First-principles data

Bi7O5F11 (space group C2) by MS2 → lattice constant a 13.465 Å, lattice constant b 5.548 Å, lattice constant c 9.170 Å, cell angle β 95.72 degrees; vs observed: a = 13.524, b = 5.529, c = 9.189 Å (293 K, powder X-ray diffraction, on the paper's own axes)
orthorhombic barium orthosilicate (space group Pnma) by SCAN → lattice constant a 7.514 Å, lattice constant b 5.789 Å, lattice constant c 10.263 Å; vs observed: a = 7.507, b = 5.811, c = 10.22 Å (powder XRD, on the paper's own axes)
B2 YAu (space group Pm-3m) by r2SCAN0 → volume 23 Å³/atom; vs observed: volume 22.54 Å³/atom (diffraction)
α-sodium thiophosphate by HSEsol → highest phonon at Γ with LO-TO splitting 585 cm⁻¹